Calculated properties

RbLi2ScCl6 (R-3, #148) | DFT-HSE06 | calculated least direct gap 5.78 eV | calculated band gap with spin-orbit coupling 5.64 eV
KPb2LaCl8 (Pmmm, #47) | DFT-HSE06 | calculated least direct gap 4.34 eV | calculated band gap with spin-orbit coupling 3.87 eV | calculated least direct gap with spin-orbit coupling 3.87 eV
CsLiIrF6 (P312, #149) | DFT-HSE06 | calculated least direct gap 2.19 eV
K2PmHoTe4 (P2/m, #10) | r²SCAN+rVV10 (remark: 4f levels left out) | calculated least direct gap 1.50 eV | calculated band gap with spin-orbit coupling 1.20 eV | calculated least direct gap with spin-orbit coupling 1.20 eV
Cs2SrGeBr6 (Fm-3m, #225) | r²SCAN+rVV10 | calculated least direct gap 3.53 eV
C17H19IrOS (P-1, #2) | DFT-HSE06 | calculated least direct gap 2.94 eV | calculated band gap with spin-orbit coupling 2.89 eV | calculated least direct gap with spin-orbit coupling 2.89 eV
RbV2SbO8 (Pnma, #62) | DFT-HSE06 | calculated least direct gap 4.66 eV | calculated band gap with spin-orbit coupling 4.57 eV | calculated least direct gap with spin-orbit coupling 4.66 eV
Cs3TlCu2Br8 (P-3m1, #164) | DFT-HSE06 | calculated least direct gap 0.50 eV | calculated band gap with spin-orbit coupling 0.36 eV | calculated least direct gap with spin-orbit coupling 0.42 eV
AgTiO(PO4) (C2/c) | DFT-HSE06 | calculated least direct gap 3.12 eV | calculated band gap with spin-orbit coupling 3.01 eV
RhGeTe (P2_1, #4) | DFT-HSE06 | calculated least direct gap 0.57 eV | calculated band gap with spin-orbit coupling 0.31 eV | calculated least direct gap with spin-orbit coupling 0.58 eV
CuTa2(P2O7)3 (P2_1/c, #14) | r²SCAN+U | calculated least direct gap 2.78 eV | calculated band gap with spin-orbit coupling 2.75 eV
LiIO3 (lithium iodate) (P6_3, #173) | GW (G0W0@r²SCAN) | calculated least direct gap 6.40 eV | quasiparticle weight at valence top 0.76 | quasiparticle weight at conduction bottom 0.82 | calculated band gap with spin-orbit coupling 6.22 eV | calculated least direct gap with spin-orbit coupling 6.28 eV [expt.: band gap = 4.37 eV (room-temperature experimental gap)]
KPuVCl6 (P-31c, #163) | r²SCAN+U+rVV10 | calculated least direct gap 1.13 eV | calculated band gap with spin-orbit coupling 0.98 eV
C16H16O2 (P21/c) | DFT-HSE06 | calculated least direct gap 1.70 eV | calculated band gap with spin-orbit coupling 1.54 eV
Ba2Bi2Si4O13 (C2/c, #15) | DFT-HSE06 | calculated least direct gap 5.33 eV | calculated band gap with spin-orbit coupling 4.70 eV | calculated least direct gap with spin-orbit coupling 4.77 eV
NaSmMgCl6 (P-31c, #163) | DFT-HSE06 (remark: 4f levels left out) | calculated least direct gap 6.24 eV
LiBaPO4 (P31c) | DFT-HSE06 | calculated least direct gap 6.37 eV | calculated band gap with spin-orbit coupling 6.35 eV
Mg2In2S5 (P-3m1, #164) | DFT-HSE06 | calculated least direct gap 2.16 eV | calculated band gap with spin-orbit coupling 2.14 eV
Li7USe6 (R3, #146) | DFT-HSE06 | calculated least direct gap 2.35 eV
BaInP (P3m1, #156) | DFT-HSE06 | calculated least direct gap 0.78 eV | calculated band gap with spin-orbit coupling 0.75 eV
merwinite (tricalcium magnesium disilicate) | DFT-HSE06 | calculated least direct gap 6.85 eV | calculated band gap with spin-orbit coupling 6.81 eV
KZnSeF (P63mc) | DFT-r2SCAN | calculated least direct gap 2.57 eV
Na2Ag2PaTe4 (C2/m, #12) | DFT-HSE06 | calculated least direct gap 1.15 eV
Sr7CaPd2O12 (R32, #155) | DFT-HSE06 | calculated least direct gap 3.44 eV | calculated band gap with spin-orbit coupling 3.44 eV
RbMnPuSe3 (P21/m) | DFT-HSE06 | calculated least direct gap 2.33 eV
C6H4Cl2CoN2 (Pnma, #62) | DFT-HSE06 | calculated least direct gap 3.85 eV
K3U2VTe6 (C2/m, #12) | DFT-HSE06 | calculated least direct gap 0.62 eV
AlAsO4 (aluminum arsenate) (I4_1md, #109) | DFT-HSE06 | calculated least direct gap 2.90 eV | calculated band gap with spin-orbit coupling 2.91 eV
C12H12Cl3N2Sb (P-1, #2) | r²SCAN+rVV10 | calculated least direct gap 2.88 eV | calculated band gap with spin-orbit coupling 2.87 eV
LiPbPuCl6 (P-31c, #163) | DFT-HSE06 | calculated least direct gap 3.56 eV
KLaMnTe3 (Cmcm, #63) | r²SCAN+rVV10 | calculated least direct gap 1.82 eV | calculated band gap with spin-orbit coupling 1.65 eV
CaCuGe2O6 (C2/c, #15) | DFT-r2SCAN | calculated least direct gap 1.09 eV